Sr2Pd4SbAs3 [P-4m2] by r2SCAN meta-GGA => shear modulus 26.5 GPa, Young's modulus 72.6 GPa, Poisson ratio 0.37, density 7.56 g/cm³, hydrostatic bulk modulus 91.4 GPa, universal anisotropy index 0.24
3R-NbS₂ by r2SCAN+rVV10 => shear modulus 30.7 GPa, Young's modulus 76.7 GPa, Poisson ratio 0.25, density 4.40 g/cm³, hydrostatic bulk modulus 37.4 GPa, universal anisotropy index 5.7 [experimental value: density = 4.4 g/cm³ (rhombohedral, 298 K), bulk modulus = 57 GPa (3-layer polytype, powder X-ray diffraction in a diamond anvil cell to 14 GPa)]
Sr2CaPd2 [Immm] by r2SCAN meta-GGA => shear modulus 12.8 GPa, Young's modulus 34.0 GPa, Poisson ratio 0.33, density 4.84 g/cm³, hydrostatic bulk modulus 29.3 GPa, universal anisotropy index 3.8
Cd₂ZnPuO₆ [R3, No. 146] by r2SCAN meta-GGA => shear modulus 38.5 GPa, Young's modulus 106 GPa, Poisson ratio 0.37, density 8.26 g/cm³, hydrostatic bulk modulus 133 GPa, universal anisotropy index 0.27